{"compound": "Sc10Zr5Ru10Ag9Al", "space_group": "I4", "method": "DFT-r2SCAN", "ρ [g/cm^3]": 7.88, "E_hull (compound itself excluded from the hull) [meV/atom]": 22, "crystal binding energy relative to isolated atoms [eV per atom]": 5.14, "electronic DOS g(EF) [per eV per atom]": 0.28}
{"compound": "MgPt3", "space_group": "Pm-3m", "system": "compare: mixture", "experiment": "formation enthalpy -178 kJ/mol (at 298 K, by solution calorimetry); MgPt3 (P4/mmm): volume 14.00 Å³/atom (diffraction)", "method": "DFT (LDA)", "LDA equilibrium volume [A^3/atom]": 14.61, "LDA-calculated formation enthalpy ΔHf at 0 K [eV per atom]": -0.597}
{"compound": "orthorhombic Ba2In2O5(010) slab", "method": "DFT-r2SCAN", "γ_surf [J/m^2]": 1.01}
{"compound": "BiSb3O6", "space_group": "Pnma", "method": "DFT-r2SCAN", "magnetic moment [μB per atom]": 0.00}